DFT results

Crystal, Space group, observed, Method, Result
Li3Cu(CO3)(PO4), No. 11, -, r2SCAN+U, calculated Eg^dir 2.39 eV
ilmenite-type NaNbO3, R-3, "NaNbO3 (Pbcm): smallest direct gap 4.45 eV (295 K, spectroscopic ellipsometry)", HSE06, calculated Eg^dir 5.66 eV
Cu2CdSiTeS3, No. 31, -, HSE06, calculated Eg^dir 1.78 eV; calculated band gap in the presence of spin-orbit coupling 1.59 eV
CaAgF3 (calcium silver fluoride), No. 161, -, HSE06, calculated Eg^dir 4.38 eV
Cu2CdSnTe2Se2, No. 5, -, HSE06, calculated Eg^dir 0.68 eV; calculated band gap in the presence of spin-orbit coupling 0.54 eV
MgInF5 (magnesium indium fluoride), No. 15, -, HSE06, calculated Eg^dir 6.96 eV; calculated band gap in the presence of spin-orbit coupling 6.96 eV
Ca4ZnO5, R-3m, -, r2SCANh, calculated Eg^dir 4.86 eV; ρ 3.97 g/cm3; E_hull (compound itself excluded from the hull) 55 meV/atom
SeS7, No. 2, -, HSE06, calculated Eg^dir 2.90 eV
RbCu2I3 (rubidium copper iodide), No. 63, -, HSE06, calculated Eg^dir 3.59 eV; calculated band gap in the presence of spin-orbit coupling 3.38 eV
(ClOF2)(PF6), No. 33, -, HSE06, calculated Eg^dir 5.54 eV
K2P2S6, No. 71, -, HSE06, calculated Eg^dir 2.65 eV
SrCaCl2F2, No. 129, -, HSE06, calculated Eg^dir 6.95 eV